Calculated properties

Crystal & Space group & Case & Functional & Remark & Result & experiment \\
\hline
HfSe$_2$ & - & sheet & PBE0@PBE & - & ionization energy 6.3 eV & - \\
Co2AuZn & C2/m & - & SCAN & - & density of states within about 0.4 eV of the Fermi level 0.583 states/eV per atom; spin polarisation near the Fermi level -53.23 %; largest spin moment on one atom 1.863 μB & - \\
Al$_2$LaYO$_6$ & R32 & superlattice with a 1 + 1 repeat & GW (G₀W₀@PBE) & - & calculated band gap 6.9 eV & - \\
ScGaS$_3$ & - & sheet & HSE06 & - & calculated band gap 2.1 eV & - \\
LuScPBi & P2/m & superlattice with a 1 + 1 repeat & PBEsol & - & density of states within about 0.4 eV of the Fermi level 0.427 states/eV per atom & - \\
lonsdaleite Ge & - & - & PBEsol & - & lattice constant a 4.008 Å; lattice constant c 6.601 Å; density 5.255 g/cm³; mean distance to the nearest neighbour 2.458 Å; mean distance from Ge to its 4 nearest neighbours 2.461 Å & Ge (P63/mmc): a = 3.986, c = 6.577 Å (nanostructure, synchrotron X-ray diffraction); Ge (diamond cubic, Fd-3m): density 5.323 g/cm³ (293 K) \\
ZrSiN$_2$O & Cc & - & SevenNet-l3i5 (machine-learned potential) & - & volume 16 Å³ per atom & - \\
LiCuTa2O6 & R-3, no. 148 & (2,2) superlattice & PBE & - & hole mass (harmonic mean over directions) 2.411 m_e & - \\
PtSSe & - & sheet, bilayer, 0° twist, Se atop S & HSE06 & - & calculated smallest direct gap 1.647 eV & - \\
CaCdAsH & P4/mmm & superlattice with a 1 + 1 repeat & PBEsol & - & volume 19 Å³ per atom & - \\
V$_2$GaP & P6$_3$/mmc & - & SCAN & - & density of states within about 0.4 eV of the Fermi level 0.546 states/eV per atom & - \\
cubic CsPbCl3 & Pm-3m & - & PBE+D3(BJ) & doubtful: it includes the strain energy of another functional's geometry & formation energy -1.7 eV per atom & - \\
BaGa$_4$ & I4/mmm & - & PBEsol & - & volume 22 Å³ per atom & volume 22.48 Å³/atom (diffraction) \\
ScTaO$_4$ & Cmmm & - & SevenNet-l3i5+D3(BJ) (machine-learned potential) & - & volume 12 Å³ per atom & - \\
WSeS & P$\bar{6}$m2 & superlattice with a 4 + 4 repeat & PBE+D3(BJ) & - & density 8.771 g/cm³; mean distance to the nearest neighbour 2.462 Å; lattice constant a 3.215 Å; lattice constant c 24.95 Å; mean distance from Se to its 3 nearest neighbours 2.526 Å; mean distance from S to its 3 nearest neighbours 2.416 Å & - \\
NbS$_2$ & - & sheet, bilayer, parallel stacking, S over S & LDA & - & density of states within about 0.2 eV of the Fermi level 0.826 states/eV per atom & - \\
wurtzite AlP & P63mc & - & PBEsol & - & lattice constant a 3.865 Å; lattice constant c 6.346 Å; density 2.344 g/cm³; mean distance to the nearest neighbour 2.369 Å; mean distance from P to its 4 nearest neighbours 2.371 Å & AlP (F-43m): density 2.38 g/cm³ (298 K) \\
Li$_4$Ag$_2$BiSb & P$\bar{4}$m2 & superlattice with a 2 + 2 repeat & r²SCAN & - & volume 19 Å³ per atom & - \\
BaSrHfSnO$_6$ & F$\bar{4}$3m & superlattice with a 1 + 1 repeat & SevenNet-0 (machine-learned potential) & - & formation energy -2.8 eV per atom & - \\
Cd$_2$ZnHgS$_2$Se$_2$ & R3m & superlattice with a 1 + 1 repeat & PBE & - & volume 27 Å³ per atom & - \\
Al$_3$Ga$_3$P$_2$As$_4$ & Pmn2$_1$ & superlattice with a 2 + 2 repeat & MACE-MPA-0 (machine-learned potential) & - & volume 23 Å³ per atom & - \\
GaN & P6$_3$/mmc & - & PBE & - & calculated band gap 1.2 eV & GaN (wurtzite, P63mc): band gap 3.44 eV (300 K) \\
rock-salt HfN & - & - & WC & - & calculated band gap 0.0 eV & band gap 0 eV (a metal, no gap) \\
TaNbCTe & Imm2 & - & PBE & - & calculated band gap 0.0 eV & - \\
Hg$_2$SiGeN$_4$ & P3m1 & superlattice with a 1 + 1 repeat & PBE & doubtful & density of states within about 0.4 eV of the Fermi level 0.117 states/eV per atom & - \\
NaAgSe & P4/mmm & superlattice with a 2 + 2 repeat & PBEsol & - & calculated band gap 0.0 eV & - \\
K$_2$SnGeSb$_2$ & P3m1 & superlattice with a 2 + 2 repeat & r²SCAN & - & density 4.112 g/cm³; mean distance to the nearest neighbour 3.062 Å; lattice constant a 4.292 Å; lattice constant c 25.97 Å; mean distance from Sn to its 3 nearest neighbours 2.873 Å; mean distance from Ge to its 3 nearest neighbours 2.788 Å & - \\
In$_6$As$_4$SbP & P3m1 & superlattice with a 1 + 1 repeat & PET-OMAD-S (machine-learned potential) & - & bulk modulus 52 GPa & - \\
MoSSe & - & sheet, double layer, interlayer rotation 180°, S at the Se top site & PBE+D3(BJ) & - & lattice constant a 3.213 Å; mean distance to the nearest neighbour 2.446 Å; height between the outermost atoms 10.04 Å; spacing of the two layers' centres 6.790 Å & - \\
SiGe & I-4m2 & 3 + 3 superlattice & PET-OMat-S (machine-learned potential) & - & volume 22 Å³ per atom & - \\
ZnHgHf$_2$O$_6$ & R32 & superlattice with a 1 + 1 repeat & PBEsol & - & formation energy -2.5 eV per atom & - \\
Zn$_2$Cd$_2$S$_2$TeSe & P$\bar{4}$2$_1$m & superlattice with a 2 + 2 repeat & PBE & - & volume 26 Å³ per atom & - \\